DFT results

V2CuCS2 (space group P3m1)
functional: r²SCAN
E<sub>form</sub>: -0.72 eV atom⁻¹

Zr3V2Zn (space group P4/mmm)
functional: HSE06
remark: not the ground state; doubtful: it relaxed to a cell whose proportions differ from the given one's by over 8%
E<sub>form</sub>: 0.06 eV atom⁻¹

RhSb (space group P213)
functional: HSE03
cell volume per atom: 18.2 A^3/atom
measured: RhSb (Pnma): volume 18.26 Å³/atom (diffraction)

Sr<sub>4</sub>MgAg (space group P4/mmm, tetragonal)
functional: PBEsol
E<sub>form</sub>: -0.09 eV atom⁻¹